DFT results

| formula | space group | system | expt. | method | remark | magnetic moment [μB/atom] |
|---|---|---|---|---|---|---|
| La3GdY4Bi4 | No. 12 | - | - | PBEsol | - | 0.6 |
| Fe5Ni | No. 123 | - | - | SCAN+rVV10 | not the ground state | 2.4 |
| HgMn3STe3 | No. 38 | - | - | r²SCAN | not the ground state | 1.9 |
| FeGa2Te4 | No. 111 | [001] axis strained uniaxially by -3.6% | - | r²SCAN | not the ground state | 0.6 |
| TiFeCuIn | No. 216 | - | - | LAK | not the ground state; doubtful | 0.4 |
| Ca3CoO6 | No. 12 | - | - | optB86b-vdW | - | 0.3 |
| Sc2CoAg | No. 123 | - | - | LDA | doubtful | 0.1 |
| Gd2Ni2Si5Ge | No. 38 | - | - | optB88-vdW+U | - | 1.4 |
| CrCu3TeSe3 | No. 160 | - | - | PBEsol | - | 0.1 |
| K2MnCl4Br2 | No. 139 | under biaxial strain of +2.4% in the (001) plane | - | EV93 | - | 0.3 |
| Rh2Ni3 | No. 71 | under biaxial strain of -0.5% in the (100) plane | - | PBEsol | doubtful: two programs disagree under PBEsol | 0.2 |
| CuAl2-type FeSn2 | - | - | - | r²SCAN | not the ground state | 0.7 |
| Rh3Au | No. 221 | - | - | LDA | - | 0.0 |
| MgMn2O3 | No. 12 | - | - | optB88-vdW | - | 0.0 |
| L10 FePt | No. 123 | pressurized to 12 GPa | FePt (P4/mmm) at ambient pressure: net moment 1.7 μB/atom | WC | - | 1.6 |
| VAu | No. 129 | in the TiAu lattice | - | PBEsol | - | 0.3 |
| LaFeMnSi2 | No. 22 | - | - | PBEsol | - | 0.5 |
| TaTi4VC3 | No. 156 | - | - | HSE06 | - | 0.3 |
| Mn5Pt | No. 65 | - | - | PBEsol | doubtful | 0.2 |
| FeTaO4 | No. 119 | - | - | MN15-L | - | 0.0 |
| PbCr2I6 | No. 12 | - | - | HSE06 | - | 0.9 |
| ScFe2In | No. 225 | - | - | LDA | - | 0.5 |
| ordered Hf0.5Ti0.5Mn2 | No. 216 | - | - | LDA | - | 0.0 |
| CrWF6 | No. 148 | - | - | MVS | - | 0.0 |